Calculated properties

Crystal	Symmetry	System	Method	Remark	Volume [Å³ per atom]	experiment
Al4NPAs2	Amm2	-	HISS	-	18.4	-
Ge1 Si1	Cm	at a pressure of 3 GPa	LDA	-	19.9	-
Ca₂AgPt₃ intermetallic	R3̄m	-	HISS	-	19.4	-
La₃YO (lanthanum yttrium oxide)	Pm3̄m	at a pressure of 1.5 GPa	LDA	-	25.7	-
CsGeP	P3m1	-	PBEsol	-	28.0	-
TaMo₅ intermetallic	Cmmm	-	r2SCAN+SOC	-	16.0	-
LiMg₃La₂Pd₄ intermetallic	C222	-	r2SCAN+SOC	-	21.0	-
Al3Ge	Pm-3m	-	r2SCAN+D3(BJ)	-	16.2	-
Sc₂TiAl intermetallic	Fm3̄m	-	r²SCAN	doubtful	20.5	-
Cd3 Mg1 S2 Se2	P3m1	-	r²SCAN	-	26.5	-
MoPd₃ intermetallic	R3̄m	-	r²SCAN	-	15.0	-
As2 P3 Ta5	P6̄m2	-	r2SCAN+SOC	-	16.4	-
Ac1 Ag2 B1 S1 Se3	P1	-	vdW-DF2	-	24.8	-
PbFCl-type barium hydride chloride	-	-	SCAN+rVV10	-	22.8	volume 23.32 Å³/atom (diffraction)
CsRb₂I₃ (cesium rubidium iodide)	P3̄m1	-	LDA	-	46.9	-
Ta₂VCo₂Cu intermetallic	C2/m	-	MACE-MPA-0 (machine-learned potential)	-	13.6	-
TaTi₂N₃ (tantalum titanium nitride)	R32	-	MS-B86bl	-	10.2	-
ZrNb2Al	P4/mmm	-	HSE06	-	18.7	-
SrPb₂Se₃ (strontium lead selenide)	P3̄m1	-	r²SCAN	-	30.1	-
MgY₄Se₇ (magnesium yttrium selenide)	Cm	uniaxially strained by +2% along [010]	r²SCAN	-	25.5	-
CaCd3O4	Pmmm	-	HSE06	-	13.2	-
Nb2WTiSi4	Pmm2	-	BEEF-vdW	-	15.5	-
B1 C1 K1	P6₃/mmc	-	r²SCAN	-	11.5	-
Cs1 H1 Na1 P1	P3m1	at a pressure of 1 GPa	MACE-MPA-0+D3(BJ) (machine-learned potential)	-	24.0	-